With HSE06, we obtain for SnMgBr₆ in P312 a calculated band gap of 1.70 eV. With HISS, we obtain for SrScS2 in Imma (C2/m order) a calculated band gap of 0.00 eV. In the lab, Mo2GaC (P63/mmc) shows a band gap of 0 eV (a metal, no gap). Calculations on Mo2GaC MAX phase in P63/mmc with optB88-vdW yield a calculated band gap of 0.00 eV. Calculations on MgCs₂Si in Cmcm with PBEsol yield a calculated band gap of 0.32 eV. Calculations on GaIn₂As₃ in P4̄m2 with r2SCAN yield a calculated band gap of 0.20 eV. Calculations on In₄CdMgSe₈ in R3m with HSE12s yield a calculated band gap of 0.60 eV. Calculations on AlCrAc₂O₆ in P4/mmm with r2SCAN+SOC (remark: not the ground state) yield a calculated band gap of 1.72 eV. With HSEsol, we obtain for Pb₆Pt₂SrBa in Amm2 (cell parameters taken from BaSrPt₂Sn₆) a calculated band gap of 0.00 eV.